Calculated properties

- K3Cr2UTe6 in C2/m: HSE06 calculated bandgap 0.41 eV
- K3Mg2ZnF9 in P-3m1: r2SCAN mean atomic volume 12.8 A^3/atom
- Pt2SnSb3 in Pm: r2SCAN C44 39.3 GPa, C55 76.0 GPa, C66 64.9 GPa, C15 -0.1 GPa, C25 1.4 GPa, C35 0.8 GPa
- C24H24N2O8 in P-1: r²SCAN+rVV10 bulk modulus divided by modulus of rigidity 2.44, compressional wave velocity 3.38 km/s, sound velocity v_T (shear mode) 1.74 km/s, Debye sound velocity v_D 1.95 km/s, Debye temp. 280 K, κ_L,min 0.89 W/mK
- MgCr3Am4O12 in P-1: HSE06 calculated bandgap 0.00 eV
- TaW in C2/m: r2SCAN density of states at the Fermi level with spin-orbit coupling 0.64 per eV per atom, E_coh (SOC) 7.63 eV/atom
- Hf5S8 in R-3m: r2SCAN K_0 83 GPa
- W2MnFe3 in R-3m: r2SCAN average Bader volume of W 16.4 Å³, average Bader volume of Mn 10.7 Å³, average Bader volume of Fe 11.2 Å³
- Tm5Si2Sb2 in Cmce: r2SCAN average Bader charge of Tm 1.50 e, average Bader charge of Si -1.99 e, average Bader charge of Sb -1.75 e
- Sr3Ge2As4 in P21/c: r²SCAN+rVV10 mean atomic volume 27.1 A^3/atom [observed: volume = 27.21 Å³/atom (diffraction)]
- Mn2InO5 in Cmcm: r²SCAN+U K_0 152 GPa
- Na4ZnMnO6 in C2: r²SCAN+U shifted to the HSE06 gap calculated onset–gap separation (E_onset − E_gap) 0.17 eV, direct absorption edge (α = 10 μm⁻¹) 0.97 eV, α_dir(589 nm) 31 per μm, ideal PCE at 0.5 μm absorber thickness (direct transitions only) 22.7 %
- Sr5CaSb4 in C2/m: r²SCAN+rVV10 NN Sr–Sb separation 3.25 Å, NN Ca–Sb separation 3.31 Å
- YAgGa in P-62m: r2SCAN formation energy -0.54 eV/atom
- LaPd2As2 in P4/nmm: r2SCAN NN Pd–As separation 2.48 Å, NN La–As separation 3.33 Å
- Mg2Se3O8 in C2/c: HSE06 calculated bandgap 5.44 eV
- Li2Au2GaGe in P-6m2: r2SCAN g(E_F) 0.24 per eV per atom
- Sc3NiIn in P63/mmc: r2SCAN shear modulus μ 42.6 GPa, E-modulus 107 GPa, Poisson coefficient 0.26, crystallographic density D_x 4.82 g/cm^3, bulk modulus −V(∂P/∂V) 72.8 GPa, A^U 0.29
- AcCuPuO6 in C2: r²SCAN+U principal component of the electric field gradient at the copper site -15.9 ×10²¹ V/m², EFG asymmetry (Cu) 0.05, absolute value of eQV_zz/h at the copper nucleus 84.4 MHz, max. NQR freq. (Cu) 42.2 MHz, principal component of the electric field gradient at the actinium site -26.3 ×10²¹ V/m², EFG asymmetry (Ac) 0.46
- Ta2Pd in Fmmm: r2SCAN Im ε_inter at ħω = 3 eV 16, Im ε_inter at ħω = 5 eV 14
- Rb2KCdF5 in Immm: r2SCAN calculated smallest valence-to-conduction band separation at the same k-point 5.01 eV
- Ag9ZnGa2 in P4/mmm: r2SCAN orbital-resolved DOS at E_F for Ag 4d (eV⁻¹ per Ag atom) 0.051, orbital-resolved DOS at E_F for Zn 3d (eV⁻¹ per Zn atom) 0.004, orbital-resolved DOS at E_F for Ga 4s (eV⁻¹ per Ga atom) 0.11, orbital-resolved DOS at E_F for Ga 4p (eV⁻¹ per Ga atom) 0.65
- NbVCTe2 in P3m1: r²SCAN+rVV10 mean interband ε″ (800–2500 nm) 26
- Ba6AuBi2I3 in C2/m: r²SCAN+rVV10 mean atomic volume 44.4 A^3/atom